DFT results

r²SCAN run on CuPt-ordered AlGaAs₂ in R3m, (11-20)-oriented surface, 18.0 Å thick film finished: EA = 4.19 eV
LDA+SOC run on β-gallium selenide in P6₃/mmc, sheet, 3-layer slab finished: EA = 4.33 eV; vs experimental value: GaSe (phase not stated): electron affinity = 3.35 eV
HSE06@PBE run on GaAlInAs₃ in C222₁, (110)-oriented surface, 11.0 Å thick film finished: EA = 4.07 eV
r²SCAN+rVV10 run on As in Cmce, sheet, 3 layers finished: EA = 4.16 eV
HSE03 run on indium phosphide (InP), (110) film, thickness of about 8 Å, with substitution of the outermost P by Sb finished: EA = 3.62 eV
HSE06@PBE run on MgCdTe₂ in P3m1, (11-20)-oriented surface, 7.0 Å thick film finished: EA = 3.29 eV
PBEsol run on GaCuSSe in P3m1, (11-20)-oriented surface, 7.7 Å thick film finished: EA = 4.46 eV
PBE run on Bi2Te2Se, sheet (remark: doubtful) finished: EA = 4.90 eV
r²SCAN+rVV10 run on Sn₂Ge₂TeSe₃, sheet (remark: doubtful) finished: EA = 3.80 eV
PBEsol run on InGa5As6 in Cm, (010) surface, 12.2 Å film finished: EA = 4.14 eV
HSE06 run on In2AlSbAs2 in P3m1, (11-20) surface, 4.4 Å film finished: EA = 3.43 eV
LDA run on SnAg₃P₇ in P2₁/m, (010)-oriented surface, 11.0 Å thick film finished: EA = 5.15 eV
HSE06@PBE run on zinc-blende ZnS in F-43m, (110)-oriented surface, 5.8 Å thick film finished: EA = 3.35 eV; vs experimental value: electron affinity = 3.8 eV ((110) face, photoemission ionisation energy minus band gap)
LDA run on zinc silicon nitride (ZnSiN₂) in P3m1, (11-20)-oriented surface, 6.1 Å thick film finished: EA = 4.07 eV
PBEsol+D3(BJ) run on ZnSiO3 in C2/m, (100) surface, 11.8 Å film finished: EA = 4.90 eV
PBEsol run on BiTlSeTe in R3m, (11-20)-oriented surface, 8.7 Å thick film finished: EA = 3.79 eV